PbO (Pbcm): calculated and measured properties

Band gap. Calculations give 3.20 eV with HSE06 hybrid DFT and 2.25 eV with DFT (PBE). Experiment gives 2.8 eV (massicot), 2.7 eV (at an unstated temperature) and 2.67 eV (orthorhombic, 300 K, indirect).

Cohesive energy. Calculations give 4.11 eV/atom with DFT (PBE). Experiment gives 3.4134 eV per atom (yellow, 0 K).